HI [P-42_1c]; r²SCAN+rVV10; volume per atom: 28 Å3/atom [experimental value: HI (C2/c): volume 28.91 Å³/atom (diffraction)]
PbFCl-type BaIF; r2SCAN; volume per atom: 29 Å3/atom [experimental value: volume 28.74 Å³/atom (diffraction)]
IrBe2B2 [I4/mmm], nonmagnetic calculation; r2SCAN; volume per atom: 8 Å3/atom
Li10AgN3 [P-6m2]; r²SCAN+rVV10; volume per atom: 13 Å3/atom
ScZrH3 [R-3m]; r2SCAN; volume per atom: 11 Å3/atom
SnF2 [Pna2_1]; r2SCAN; volume per atom: 18 Å3/atom [experimental value: SnF2 (P212121): volume 18.11 Å³/atom (diffraction)]
HgH2PO4 [P2_1/c]; HSE06+D3; volume per atom: 13 Å3/atom
ThRhH5 [P-6m2]; r2SCAN; volume per atom: 9 Å3/atom